FeNi2 (space group Immm)
functional: r2SCAN meta-GGA
shear modulus: 85 GPa
Young's modulus: 225 GPa

CdCs2GeS4 (space group Pca2_1)
functional: r2SCAN+rVV10
shear modulus: 12 GPa
Young's modulus: 32 GPa

Ti2LuLiO6 (space group R3)
functional: r2SCAN meta-GGA
shear modulus: 69 GPa
Young's modulus: 172 GPa

K2MoO2F4 (space group Cm)
functional: r2SCAN+rVV10
shear modulus: 19 GPa
Young's modulus: 48 GPa

LiVRuSi (space group P4/nmm)
functional: r2SCAN meta-GGA
shear modulus: 89 GPa
Young's modulus: 215 GPa

alpha-SnTe
functional: r2SCAN meta-GGA
shear modulus: 20 GPa
Young's modulus: 50 GPa
experiment: SnTe (Fm-3m): shear modulus = 20.8 GPa (isotropic average of measured elastic constants), Young's modulus = 51.2 GPa (ultrasonic pulse echo)

AlGaSi2As2 (space group P6_3mc)
functional: r2SCAN+rVV10
shear modulus: 51 GPa
Young's modulus: 127 GPa

InGe2SbTe6 (space group R3)
functional: r2SCAN+rVV10
shear modulus: 15 GPa
Young's modulus: 37 GPa

Te5Se (space group I4/mmm)
functional: r2SCAN+rVV10
shear modulus: 9 GPa
Young's modulus: 25 GPa

Ta2BaO6 (space group P4/mmm)
functional: r2SCAN meta-GGA
shear modulus: 98 GPa
Young's modulus: 254 GPa

Hf3Ga4Ge2O16 (space group C2/m)
functional: r2SCAN meta-GGA
shear modulus: 90 GPa
Young's modulus: 236 GPa

Ag4CaSb2 (space group R-3m)
functional: r2SCAN meta-GGA
shear modulus: 15 GPa
Young's modulus: 41 GPa

Mn2NiHgO6 (space group R3)
functional: r2SCAN+U
shear modulus: 59 GPa
Young's modulus: 160 GPa

Ta9WGa6C2 (space group P312)
functional: r2SCAN meta-GGA
shear modulus: 134 GPa
Young's modulus: 333 GPa

CdBiBa2O6 (space group Fm-3m)
functional: r2SCAN meta-GGA
shear modulus: 57 GPa
Young's modulus: 146 GPa

CrVO4-type VPO4 (space group Cmcm)
functional: r2SCAN meta-GGA
shear modulus: 70 GPa
Young's modulus: 175 GPa

GeSi7C8 (space group C2)
functional: r2SCAN meta-GGA
shear modulus: 197 GPa
Young's modulus: 457 GPa

Bi3Sn (space group Im-3m)
functional: r2SCAN+rVV10
shear modulus: 24 GPa
Young's modulus: 63 GPa

CuSc2N (space group P4/nmm)
functional: r2SCAN meta-GGA
shear modulus: 86 GPa
Young's modulus: 214 GPa

CdHg3S4 (space group I-42m)
functional: r2SCAN+rVV10
shear modulus: 14 GPa
Young's modulus: 38 GPa

HfGeSe3 (space group R3m)
functional: r2SCAN+D4
shear modulus: 19 GPa
Young's modulus: 46 GPa

MoTa2O6 (space group P4_2/mnm)
functional: r2SCAN meta-GGA
shear modulus: 102 GPa
Young's modulus: 267 GPa

Rb4Pd (space group Pmmn)
functional: r2SCAN+rVV10
shear modulus: 2 GPa
Young's modulus: 6 GPa

Al2Mn3Si4 (space group C2)
functional: r2SCAN meta-GGA
shear modulus: 104 GPa
Young's modulus: 251 GPa

Mo3W4Te6S8 (space group R3)
functional: r2SCAN+rVV10
shear modulus: 29 GPa
Young's modulus: 71 GPa

FeNiGe2P6 (space group C2)
functional: r2SCAN meta-GGA
shear modulus: 80 GPa
Young's modulus: 197 GPa

In2ZnSe3 (space group R3m)
functional: r2SCAN meta-GGA
shear modulus: 15 GPa
Young's modulus: 38 GPa

W2TeSeS2 (space group Cm)
functional: r2SCAN+rVV10
shear modulus: 33 GPa
Young's modulus: 82 GPa

Sc2Sn3Te6 (space group C2/m)
functional: r2SCAN+rVV10
shear modulus: 27 GPa
Young's modulus: 67 GPa

W2B (space group I4/mcm)
functional: r2SCAN meta-GGA
shear modulus: 171 GPa
Young's modulus: 442 GPa

Ni2La3C2 (space group I-4m2)
functional: r2SCAN meta-GGA
shear modulus: 23.1 GPa
Young's modulus: 61.6 GPa

Ni2SrGe (space group R-3m)
functional: r2SCAN meta-GGA
shear modulus: 36 GPa
Young's modulus: 93 GPa